Simulation summary

According to DFT-LDA, MnPd intermetallic (P4/mmm) (uniaxial strain ∥ [001]: +1.5%) has a net magnetic moment μ of 0.00 μB per atom. According to r2SCAN meta-GGA, CrRu$_{2}$ intermetallic (C2/m) (-1.2% isotropic strain within the (001) plane) has a cell volume per atom of 12.7 A^3/atom. At the HSE06 hybrid DFT level, Sr$_{2}$Ge$_{3}$Se$_{8}$ (C2/m) (under 2 GPa) shows a theoretical minimum direct band gap of 0.536 eV. At the DFT (PBEsol) level, Co$_{6}$CdHg$_{2}$Si$_{3}$ (cobalt cadmium mercury silicide) (Cmmm) shows a theoretical band gap of 0.00 eV. According to RS-DDH, Ba2Sc2O5 (Pbam) (at 4 GPa) has an energy at which optical absorption first reaches 10 per micrometre of 6.132 eV, a reflectivity R(λ = 589 nm) of 10.61 %, a n at 589 nm of 1.966, an imaginary part of the refractive index at 589 nm of 0.000, a n at 193 nm of 2.530 and an imaginary part of the refractive index at 193 nm of 0.205. According to WC, Heusler MnCo$_{2}$Si (Fm$\bar{3}$m) (+1.6% isotropic strain within the (001) plane) has a net magnetic moment μ of 1.25 μB per atom. Experimentally, unstrained MnCo2Si (L2_1 full Heusler, Fm-3m) has a saturation moment per atom of 1.268 μB (4 K, neutron diffraction). At the MACE-MPA-0 (machine-learned potential) level, Zn2InSb2 (I4/mmm) shows a lowest optical phonon frequency at Γ (imaginary shown as negative) of 22.05 cm-1. At the AM05 level, Ba$_{3}$Al$_{2}$O$_{6}$ (barium aluminum oxide) (I4/mmm) (remark: doubtful: it includes the strain energy of another functional's geometry) shows a ΔH$_{f}$ of -2.70 eV/atom. In experiments on Ba3Al2O6 (Pa-3), the formation enthalpy is -845.58 kcal/mol (298 K). According to DFT (PBEsol), Pb2MnWO6 (C2/m) (spins 120° spiral) has a maximum atom-resolved spin moment of 4.329 Bohr magnetons and an energy relative to the solution from a ferromagnetic initial guess of -27.65 meV per Mn atom. At the DFT (PBEsol) level, Rb$_{2}$ReCl$_{6}$ (rubidium rhenium chloride) (Fm$\bar{3}$m) shows a net magnetic moment μ of 0.33 μB per atom. According to SCAN, ZrPt6Ag (P4/mmm) (+1.2% biaxial strain in the (001) plane) has a theoretical band gap of 0.00 eV. At the MACE-MPA-0 (machine-learned potential) level, LiICl$_{2}$ (P6$_{3}$/mmc) (remark: without LO-TO splitting) shows a highest Γ-point phonon frequency of 333 cm-1. At the DFT-LDA level, antifluorite Mg$_{2}$Ge (Fm$\bar{3}$m) (+2% isotropic strain within the (111) plane) (remark: doubtful: the gap is so narrow that the bands may be crossed or inverted) shows a theoretical band gap of 0.03 eV. Experiment gives unstrained Mg2Ge (Fm-3m) a band gap of 0.55 eV (polycrystal, thermal gap, extrapolated to 0 K). At the r2SCAN meta-GGA level, UMo$_{4}$C$_{4}$ (uranium molybdenum carbide) (I4/m) shows a ΔH$_{f}$ of -0.25 eV/atom. At the r2SCAN meta-GGA level, FePdS$_{2}$ (iron palladium sulfide) (P$\bar{6}$m2) (uniaxial strain ∥ [0001]: -2%) shows a net magnetic moment μ of 0.62 μB per atom. At the AM05 level, In3Ga3PAs5 (R3) shows a theoretical band gap of 0.00 eV. At the SCAN level, HfFeRhIn (F-43m) (on the lattice of HfFeRhAl) shows a net magnetic moment μ of 0.01 μB per atom. At the OFR2 level, In$_{2}$Ge$_{2}$O$_{7}$ (P4$_{3}$2$_{1}$2) (remark: doubtful: it includes the strain energy of another functional's geometry) shows a ΔH$_{f}$ of -1.69 eV/atom. According to DFT (PBEsol), LaAu$_{2}$Zn$_{2}$ intermetallic (I4/mmm) has a cell volume per atom of 20.3 A^3/atom. According to SCAN, PbAg$_{2}$GeO$_{4}$ (I222) (under 16 GPa) has an effective mass of electrons of 0.71 mₑ. According to DD-RSH-CAM, NaNbWO$_{6}$ (sodium niobium tungsten oxide) (P$\bar{4}$2$_{1}$m) (-0.5% isotropic strain within the (001) plane) has a theoretical band gap of 4.95 eV. According to r2SCAN meta-GGA, LiY$_{2}$RuO$_{6}$ (lithium yttrium ruthenium oxide) (P2$_{1}$/c) has a net magnetic moment μ of 0.30 μB per atom. According to rVV10, Zr$_{2}$SnS$_{4}$Te$_{2}$ (Cm) has a cell volume per atom of 27.6 A^3/atom. According to DFT (PBEsol), Zr$_{4}$N$_{3}$ (zirconium nitride) (Cmmm) has a N(E) within ~0.2 eV of E$_{F}$ of 0.395 states/eV per atom.